Computed values

In the lab, PbZrO3 (Pbam) shows a volume of 14.27 Å³/atom (100 K, diffraction). Within MACE-MPA-0 (machine-learned potential), cubic PbZrO3 (space group Pm-3m) (started as Pm-3m) is found to have an atomic volume of 14.9 A^3/atom.
Sr2HfZrO6 (space group P21/c) (+1.6% biaxial strain in the (001) plane) was studied in DFT-r2SCAN, where its atomic volume equals 14.0 A^3/atom.
NbHf2O6 (space group P-3m1) (uniaxial strain ε = -0.75% along [1-100]) was studied in PET-OMAD-S (machine-learned potential), where its atomic volume equals 10.4 A^3/atom.
Within DFT-PBE, shandite-type Pb2Pd3S2 (uniaxial strain ε = +2% along [11-20]) is found to have an atomic volume of 21.8 A^3/atom.
Within rigid-ion Morse (force field), SnTiBa2O6 (space group Pmm2) (biaxially strained by +0.5% in the (010) plane) (remark: doubtful) is found to have an atomic volume of 13.5 A^3/atom.
As measured, Fe3Si (Fm-3m) has a volume of 11.24 Å³/atom (diffraction). Fe3Si (space group Fm-3m) was studied in DFT-PBEsol, where its atomic volume equals 10.7 A^3/atom.
PdK2C2 (space group P-3m1) was studied in DFT-PBEsol, where its atomic volume equals 23.5 A^3/atom.
Within DFT-PBE, YSc3O6 (space group R3) (+4.5% biaxial strain in the (11-20) plane) is found to have an atomic volume of 13.1 A^3/atom.
Within MACE-MPA-0+D3(BJ) (machine-learned potential), CuAuRe2O8 (space group I-4) is found to have an atomic volume of 14.3 A^3/atom.
Within DFT-PBE, Sc3InAlN5 (space group Cm) (+2.4% biaxial strain in the (100) plane) is found to have an atomic volume of 11.7 A^3/atom.
Within MACE-MPA-0 (machine-learned potential), Ni6PtCoSi4 (space group Pm) is found to have an atomic volume of 11.4 A^3/atom.
Within DFT-PBEsol, Cu6SeTe5 (space group Cm) is found to have an atomic volume of 22.9 A^3/atom.
Within DFT-PBEsol, Si4Ge3Sn (space group Pm) (+2% biaxial strain in the (001) plane) is found to have an atomic volume of 23.2 A^3/atom.
ordered In1.5Al0.5O3 (space group R3) was studied in DFT-PBE, where its atomic volume equals 11.9 A^3/atom.
Experimentally, Ta (Im-3m) has a volume of 18.06 Å³/atom (diffraction). Within DFT-PBEsol, alpha-tantalum metal is found to have an atomic volume of 17.7 A^3/atom.
Within DFT-PBE, α-ScHO2 (space group Pnma) is found to have an atomic volume of 10.1 A^3/atom.
Within DFT-r2SCAN, Fe2BiLaO6 (space group R3) (collinear AFM, moments changing sign from one (0001) plane to the next) is found to have an atomic volume of 12.2 A^3/atom.
Within DFT-r2SCAN, TiWO5 (space group I4mm) is found to have an atomic volume of 17.3 A^3/atom.
Within MACE-MPA-0 (machine-learned potential), ordered CaTe0.5Se0.5 (space group P4mm) (ordering with P4mm symmetry, 33% of pairs unlike) is found to have an atomic volume of 29.8 A^3/atom.
As measured, NaIn (Fd-3m) has a volume of 24.63 Å³/atom (diffraction). NaIn (space group Fd-3m) was studied in PET-OMat-S (machine-learned potential), where its atomic volume equals 26.3 A^3/atom.
Sn4Pb2SSe5 (space group Cm) (uniaxial strain ε = -0.5% along [001]) was studied in DFT-r2SCAN, where its atomic volume equals 28.0 A^3/atom.
Within MACE-MPA-0+D3(BJ) (machine-learned potential), MoWSTe2Se (space group Pmn2_1) (biaxially strained by +3.6% in the (010) plane) is found to have an atomic volume of 22.9 A^3/atom.
ordered Sn0.5Si0.5O2 (space group P2_1) (uniaxial strain ε = +3.6% along [100]) was studied in DFT-r2SCAN, where its atomic volume equals 14.9 A^3/atom.
Within DFT-PBE, Mn2Mg2N (space group P4/mmm) (uniaxial strain ε = +1.5% along [100]) (remark: not the ground state) is found to have an atomic volume of 14.0 A^3/atom.
Within SevenNet-l3i5 (machine-learned potential), ordered In0.5Ga0.5N (space group Cm) (uniaxial strain ε = -1% along [001]) is found to have an atomic volume of 13.8 A^3/atom.
Within DFT-PBEsol, B2 CoAl (space group Pm-3m) is found to have an atomic volume of 11.2 A^3/atom.
Ti2Zr2HfN5 (space group R-3m) (biaxially strained by -1.6% in the (0001) plane) was studied in SevenNet-l3i5 (machine-learned potential), where its atomic volume equals 11.0 A^3/atom.
Ga3N2P (space group P6_3mc) (external pressure of 6 GPa) was studied in MACE-MPA-0 (machine-learned potential), where its atomic volume equals 13.5 A^3/atom.
ordered Zr0.5Hf0.5Cu (space group Pmma) (external pressure of 8 GPa) was studied in DFT-PBE, where its atomic volume equals 16.4 A^3/atom.
Within MACE-MPA-0 (machine-learned potential), ZrSnCa2O6 (space group Fm-3m) is found to have an atomic volume of 13.9 A^3/atom.
AlBNSb (space group P-6m2) was studied in DFT (LDA), where its atomic volume equals 16.1 A^3/atom.
Within DFT-PBE, ordered In0.75Ga0.25N (space group P3m1) (biaxially strained by +2% in the (0001) plane) is found to have an atomic volume of 15.4 A^3/atom.